{"compound": "triclinic ordered BeI1.25Br0.75", "space_group": "P1", "system": "under 0.5 GPa pressure", "method": "HSE06@PBE", "calculated lowest direct bandgap [eV]": 5.204}
{"compound": "orthorhombic Al2N3Sc", "space_group": "Immm", "system": "lattice parameters set to GaAl2N3 values", "method": "mBJ", "calculated lowest direct bandgap [eV]": 3.213}
{"compound": "tetragonal BaCaO6Ti2", "space_group": "P4/mmm", "method": "WC", "calculated lowest direct bandgap [eV]": 2.153}
{"compound": "Ga2S2Te", "space_group": "I41md", "system": "+1.2% biaxial strain in the (001) plane", "method": "DFT (LDA)", "calculated lowest direct bandgap [eV]": 2.057}
{"compound": "trigonal SSeTi", "space_group": "P3m1", "system": "lattice parameters set to SnSSe values", "method": "hybrid DFT (HSE06)", "calculated lowest direct bandgap [eV]": 0.965}
{"compound": "tetragonal InN4Sc2Y", "space_group": "I-4m2", "system": "under uniaxial strain of -3% in the [110] direction", "method": "GW (G0W0@PBE)", "calculated lowest direct bandgap [eV]": 1.377}
{"compound": "trigonal ordered MoS1.5Se0.5", "space_group": "P3m1", "system": "-3% (0001) biaxial strain", "method": "GFN1-xTB (tight binding)", "remark": "doubtful: it relaxed to a cell whose proportions differ from the given one's by over 8%", "calculated lowest direct bandgap [eV]": 1.292}
{"compound": "tetragonal ordered In0.5Al0.5P", "space_group": "P-4m2", "observed": "In0.5Al0.5P (zincblende random alloy, F-43m): smallest direct gap 2.6 eV (film, low-temperature optical absorption)", "method": "DFT (LDA)", "calculated lowest direct bandgap [eV]": 1.563}
{"compound": "hexagonal AgLaO2", "space_group": "P6_3/mmc", "system": "under 20 GPa pressure", "method": "GW (G0W0@PBE)", "calculated lowest direct bandgap [eV]": 4.252}
{"compound": "GeSi3", "space_group": "Cm", "system": "+1.5% uniaxial strain along [100], other dimensions held", "method": "GFN1-xTB (tight binding)", "calculated lowest direct bandgap [eV]": 0.608}
{"compound": "GeBi2Te4", "system": "sheet", "method": "WC", "calculated lowest direct bandgap [eV]": 0.569}
{"compound": "ZrTiO4", "space_group": "P2/c", "observed": "ZrTiO4 (alloy, Pbcn): band gap 3.65 eV (diffuse reflectance at room temperature)", "method": "hybrid DFT (HSE06)", "calculated lowest direct bandgap [eV]": 4.420}
{"compound": "tetragonal ordered Ge0.5Si0.5O2", "space_group": "I-4", "method": "HSE06@PBE", "calculated lowest direct bandgap [eV]": 6.776}
{"compound": "cubic CdCs2F6Pb", "space_group": "Fm-3m", "method": "DFT-PBEsol", "calculated lowest direct bandgap [eV]": 4.334}
{"compound": "tetragonal O6Sr2TiZr", "space_group": "I4/m", "method": "hybrid DFT (HSE06)", "calculated lowest direct bandgap [eV]": 4.148}
{"compound": "thortveitite-type Ge2In2O7", "system": "under 3 GPa pressure", "observed": "Ge2In2O7 (C2/m) at ambient pressure: band gap 4.43 eV", "method": "DFT-PBEsol", "calculated lowest direct bandgap [eV]": 2.131}